Computed values

With AM05, we obtain for Be2Hg2STe3 (space group Pmm2) (remark: doubtful: it includes the strain energy of another functional's geometry) an enthalpy of formation of -0.22 eV per atom.
Calculations on WSTe (space group R3m) (at a pressure of 2 GPa) with HSE06@PBE yield a theoretical smallest valence-to-conduction band gap at the same k-point of 1.945 eV.
With r2SCAN+SOC, we obtain for NbGa (space group Cmcm) a density of states within about 0.2 eV of the Fermi energy of 0.249 states/eV per atom and an average Fermi velocity of 4.262 10⁵ m/s.
Calculations on GaAl2P2As (space group P3m1) (+2% [11-20] uniaxial strain) with LDA yield a theoretical smallest valence-to-conduction band gap at the same k-point of 1.270 eV.
Calculations on VCr3S6 (space group R-3) with MACE-MPA-0 (machine-learned potential) (remark: not the ground state) yield an elastic stiffness constant C44 of 47.16 GPa, a largest normal-mode wavenumber at the simulation cell's Brillouin-zone center of 307.0 cm⁻¹, a ν_H of 0.214, a polycrystalline longitudinal sound velocity of 5.767 km/s, a transverse sound velocity v_t of the polycrystalline aggregate of 3.478 km/s and a Debye temperature from elastic wave velocities of 438.9 K.
With PBEsol, we obtain for GaAl3N2P2 (space group P3m1) (ε_biax = +3% in the (0001) plane) a lowest zone-center optical phonon frequency (negative if imaginary) of 78.62 cm⁻¹.
With MACE-MPA-0 (machine-learned potential), we obtain for LiSc2TaO6 (space group R3) a lowest zone-center optical phonon frequency (negative if imaginary) of 133.0 cm⁻¹.
With PET-OMAD-S (machine-learned potential), we obtain for B1 lead(II) selenide (ε_biax = +2.4% in the (110) plane) a volume per atom of 29.2 Å3/atom. Experimentally, unstrained PbSe (Fm-3m) has a volume of 28.71 Å³/atom (diffraction).
With r²SCAN, we obtain for Zn3MoO6 (space group R3) ((0001) plane strained biaxially by +2%, remaining dimensions unchanged) (remark: without LO-TO splitting) a highest-frequency Γ mode without LO–TO splitting of 824 cm⁻¹.
With optPBE-vdW, we obtain for LaInAl (space group P6_3/mmc) an elastic stiffness constant C44 of 53.60 GPa, a ν_H of 0.215, a polycrystalline longitudinal sound velocity of 4.341 km/s, a transverse sound velocity v_t of the polycrystalline aggregate of 2.616 km/s and a Debye temperature from elastic wave velocities of 288.6 K.
Calculations on PtAg3 (space group Pm-3m) (at a pressure of 2 GPa) with HSE06 yield a theoretical E_g of 0.00 eV.
Calculations on SrAuAs (space group P-6m2) with MS-PBEl yield an enthalpy of formation of -0.97 eV per atom.